[hybrid DFT (HSE06)] monoclinic Ga4PAs2Sb in Pm, neutral antimony on the arsenic site (site 1 of 2), calculated in a cell of 32 atoms: theoretical maximum gap around the Fermi energy = 0.650 eV, theoretical occupied-unoccupied gap = 0.650 eV
[HSE06+D3(BJ)] paraelectric SbSI in Pnma: theoretical maximum gap around the Fermi energy = 2.224 eV, theoretical occupied-unoccupied gap = 2.224 eV; vs observed: optical gap 1.95 eV (paraelectric, 300 K, optical absorption edge)
[hybrid DFT (HSE06)] BaYAgSSe2 in Cmcm, P substituting for Se, 1 in 12 (remark: doubtful: a missing or small moment may come from starting with too little spin, or none): theoretical maximum gap around the Fermi energy = 1.931 eV, theoretical occupied-unoccupied gap = 0.000 eV
[DD-RSH-CAM] orthorhombic BaSn2F5I in Pmma: theoretical maximum gap around the Fermi energy = 4.260 eV, theoretical occupied-unoccupied gap = 4.260 eV
[DFT (LDA)] tetragonal Ba3InS4Cl in I4/mcm, neutral oxygen interstitial, calculated in a cell of 36 atoms: theoretical maximum gap around the Fermi energy = 2.624 eV, theoretical occupied-unoccupied gap = 2.624 eV
[hybrid DFT (HSE06)] rhombohedral ScIn2CrO6 in R3, magnesium-on-chromium substitution, sublattice concentration 1/4: theoretical maximum gap around the Fermi energy = 3.049 eV, theoretical occupied-unoccupied gap = 0.000 eV, net spin magnetisation per cell = 8 μ_B, largest on-site spin moment = 2.410 μ_B
[evGW@r2SCAN] ilmenite-type ZnTiO3, cadmium-on-zinc substitution, 12.5% Cd-doped (remark: doubtful: differences from other cells or methods may come from unequal k-meshes, smearings or other settings): theoretical maximum gap around the Fermi energy = 6.022 eV, theoretical occupied-unoccupied gap = 6.022 eV; vs observed: undoped ZnTiO3 (R-3): band gap 3.1 eV
[HSE12] gamma-InSe in R3m: theoretical maximum gap around the Fermi energy = 1.399 eV, theoretical occupied-unoccupied gap = 1.399 eV; vs observed: band gap 1.35 eV (at an unstated temperature, from exciton peaks in transmission)
[LDA+U] VMoO5 in P4/n (remark: doubtful): theoretical maximum gap around the Fermi energy = 1.579 eV; vs observed: optical gap 0.9 eV (direct allowed plot, lower of two edges, photoacoustic spectroscopy)
[hybrid DFT (HSE06)] rhombohedral CdNiC2O6 in R-3: theoretical maximum gap around the Fermi energy = 5.191 eV, theoretical occupied-unoccupied gap = 5.191 eV, largest on-site spin moment = 1.772 μ_B
[DFT (PBEsol)] Mg2C3 in C2/m: theoretical maximum gap around the Fermi energy = 1.682 eV, theoretical occupied-unoccupied gap = 1.682 eV
[DFT (PBEsol)] MgAl2O4 spinel: theoretical maximum gap around the Fermi energy = 5.205 eV, theoretical occupied-unoccupied gap = 5.205 eV